Cu$_3$TaSe$_3$Te [R3m] / AM05+U / calculated smallest direct gap 2.164 eV
NbIrCo [P6$_3$/mmc], +1.2% uniaxial strain along [11-20] / r2SCAN (remark: without LO-TO splitting) / highest zone-center phonon 247 cm-1
TaNiAl [P$\bar{6}$m2] / LDA / density of states within about 0.2 eV of the Fermi level 0.770 states/eV per atom / mean Fermi velocity 2.322 10⁵ m/s
ScHOSe [P2$_1$/m], on the lattice of YHOSe / r2SCAN / static dielectric constant 26
ordered InP$_{0.8}$Sb$_{0.2}$ [I$\bar{4}$m2], -3% biaxial strain in the (001) plane / LDA / energy relative to the unstrained cell 13.72 meV/atom / mean in-plane stress, positive in tension -2.841 GPa
Co$_2$B [I4/mcm], +0.8% biaxial strain in the (001) plane / r2SCAN / strain normal to the (001) plane -0.788 %
CsRb$_2$AsF$_6$ [R3] / CAM-B3LYP / calculated smallest direct gap 9.338 eV / shear modulus (Hill average) 5.74 GPa / Young's modulus (Hill average) 15.75 GPa / elastic constant C11 32.07 GPa / elastic constant C12 24.64 GPa / elastic constant C13 13.83 GPa
BiAlO$_3$ [R$\bar{3}$c] / PBEsol+U / volume 11 Å³/atom
Mg$_2$Sc$_2$Zr [I4/mmm] / PBEsol / resistivity at 300 K 35 μΩ cm
Ti$_2$TaNi [P4/mmm] / PET-OMat-S (machine-learned potential) (remark: without LO-TO splitting) / highest zone-center phonon 255 cm-1
Cs$_2$TaBiO$_6$ [Fm$\bar{3}$m] / LAK / density of states within about 0.2 eV of the Fermi level 0.312 states/eV per atom
BeZnS$_2$ [P$\bar{4}$m2], +3% uniaxial strain along [001] / HSE06 / calculated band gap 4.0 eV
Gd$_3$GaO [P$\bar{4}$m2] / r2SCAN / formation energy -1.5 eV/atom
CaCdSi [P6$_3$/mmc] / HISS / bulk modulus 51 GPa
NbNi$_2$ [Immm] / PBEsol / density of states within about 0.2 eV of the Fermi level 0.728 states/eV per atom / mean Fermi velocity 3.863 10⁵ m/s / shear modulus (Hill average) 67.51 GPa / Young's modulus (Hill average) 183.6 GPa / Poisson's ratio (Hill average) 0.360 / longitudinal speed of sound in a polycrystal 5.787 km/s
Ni$_5$SiAs [P4/mmm], +1% uniaxial strain along [001] / HSE03 / volume 12 Å³/atom
Zr3GaC [Pm-3m] / HSE03 / calculated band gap 0.0 eV
PtGaGe [F$\bar{4}$3m] / HSE06 / lowest optical phonon at the zone centre (negative if imaginary) 160.6 cm⁻¹
Li$_2$AlRhO$_4$ [P2/m] / SevenNet-0 (machine-learned potential) (remark: without LO-TO splitting) / highest zone-center phonon 542 cm-1
Sc9Hf2Zr [Immm] / vdW-DF-C09 (remark: doubtful: it includes the strain energy of another functional's geometry) / formation energy 0.1 eV/atom
KCP [Cc] / r2SCAN (remark: doubtful) / hole mass (harmonic mean over directions) 4.876 m_e
CoCu$_5$ [P4/mmm] / r2SCAN+rVV10 / formation energy 0.1 eV/atom
Zn$_4$AsPN$_6$ [Cm] / r2SCAN / electron effective mass 0.26 m_e
CdMn$_2$SnO$_6$ [R3] / N12-SX / largest spin moment on one atom 4.470 μB
WTiSi$_3$C$_5$ [P3m1] / r2SCAN (remark: doubtful: the cell's symmetry or starting geometry may have kept it from a lower structure) / density of states within about 0.2 eV of the Fermi level 0.310 states/eV per atom
KLi$_2$Cu$_3$P$_2$ [R$\bar{3}$m] / r2SCAN / hole mass (harmonic mean over directions) 0.163 m_e
TiZr$_5$N$_6$ [P4/mmm] / PBEsol / density of states within about 0.4 eV of the Fermi level 0.354 states/eV per atom
K2BaTa2O7 [I4/mmm] / LDA / electron effective mass 0.42 m_e
CuAlTe$_2$ [Pm], at 2 GPa / rev-vdW-DF2+U (remark: doubtful) / calculated band gap 0.6 eV [expt.: CuAlTe2 (I-42d) at ambient pressure: band gap 2.18 eV (single crystal, 80 K, absorption edge from transmission and reflection)]
Pb6CdSe7 [I4/mmm], +1% biaxial strain in the (110) plane / optB88-vdW / calculated smallest direct gap 0.605 eV
ZrAu$_3$ [P6$_3$/mmc] / r2SCAN-L / formation energy -0.4 eV/atom
W$_2$RuPt [P4/mmm] / PET-OMAD-S (machine-learned potential) / elastic constant C44 196.8 GPa / Poisson's ratio (Hill average) 0.274 / longitudinal speed of sound in a polycrystal 5.289 km/s / transverse speed of sound in a polycrystal 2.950 km/s / elastic Debye temperature 398.6 K